Computed values

compound & space group & case & functional & remark & computed E$_{g}$ [eV] & expt. \\
\hline
delafossite CuLaO$_{2}$ & R$\bar{3}$m & - & LDA & - & 2.46 & - \\
B1 CsF & - & - & GW (G₀W₀@PBE) & - & 8.33 & band gap = 9.8 eV (rock salt, mostly low-temperature values) \\
K4ZnAs2 & R-3m & at 1.5 GPa & PBEsol & - & 0.94 & - \\
zinc-blende BP & - & under biaxial strain of +1.5% in the (001) plane & GFN1-xTB (tight binding) & - & 1.84 & unstrained BP (F-43m): band gap = 2.0 eV (298 K) \\
Si$_{3}$Sn & Fmm2 & under biaxial strain of +0.5% in the (001) plane & revTPSS & doubtful: the gap is so narrow that the bands may be crossed or inverted & 0.11 & - \\
Ca$_{2}$IP & R$\bar{3}$m & under biaxial strain of -0.8% in the (11$\bar{2}$0) plane & PBEsol & - & 1.42 & - \\
AlH3 & R-3c & +0.75% biaxial strain in the (0001) plane & GW (G₀W₀@PBE) & - & 4.49 & unstrained AlH3 (R-3c): optical gap = 3.72 eV (powder, UV-vis diffuse reflectance absorption edge) \\
LiInSe2 & R-3m & - & GW (G₀W₀@PBE) & - & 1.57 & LiInSe2 (Pna21): band gap = 2.83 eV (300 K, UV-vis-NIR transmission) \\
w-BN & - & - & GW (G₀W₀@PBEsol) & - & 6.72 & BN (h-BN, P63/mmc): band gap = 6.1 eV \\
cubic AsB & F$\bar{4}$3m & under biaxial strain of +1.2% in the (110) plane & r2SCAN & - & 1.29 & unstrained AsB (zincblende, F-43m): band gap = 1.82 eV \\
Ge$_{3}$Si & P$\bar{4}$m2 & [001] axis strained uniaxially by +3% & HSE06 & - & 0.75 & - \\
fluorite-type F$_{2}$Pb & - & - & GW (G₀W₀@PBEsol) & - & 6.28 & band gap = 5.0 eV (CaF2 type, approximate) \\
double perovskite Ba$_{2}$MgO$_{6}$W & - & at a pressure of 2.5 GPa & LDA & - & 2.83 & - \\
hexagonal Li$_{3}$P & P6$_{3}$/mmc & - & HSE06 & - & 1.32 & - \\
CaF$_{2}$ & Fm$\bar{3}$m & at a pressure of 4 GPa & PBEsol & - & 7.46 & CaF2 (Fm-3m) at ambient pressure: band gap = 12.0 eV (298 K) \\
InAl2NAs2 & I-4m2 & +2% biaxial strain in the (001) plane, other dimensions held & HSE06 & - & 0.39 & - \\